{"compound": "Ru2Ni", "space_group": "I4/mmm", "method": "optB86b-vdW", "average volume per atom [Å3/atom]": 12.7}
{"compound": "Ta2Si", "space_group": "I4/mcm", "system": "+3% biaxial strain in the (001) plane", "method": "HSE", "average volume per atom [Å3/atom]": 16.6}
{"compound": "YIn2GaN4", "space_group": "Pm", "method": "r2SCAN+SOC", "average volume per atom [Å3/atom]": 15.0}
{"compound": "AuScS2", "space_group": "R-3m", "method": "MACE-MPA-0 (machine-learned potential)", "average volume per atom [Å3/atom]": 23.0}
{"compound": "BaZrP2O8", "space_group": "P-3m1", "method": "r²SCAN", "average volume per atom [Å3/atom]": 15.1}
{"compound": "TaNbRu4Cu2", "space_group": "I4/mmm", "method": "SevenNet-0 (machine-learned potential)", "average volume per atom [Å3/atom]": 14.6}
{"compound": "SiO2", "space_group": "P1", "method": "GGA-PBEsol", "average volume per atom [Å3/atom]": 17.3, "observed": "volume 14.74 Å³/atom (diffraction)"}
{"compound": "PbSn", "space_group": "R-3m", "system": "uniaxial [1-100] strain of -1%", "method": "PET-OMat-S (machine-learned potential)", "average volume per atom [Å3/atom]": 40.1}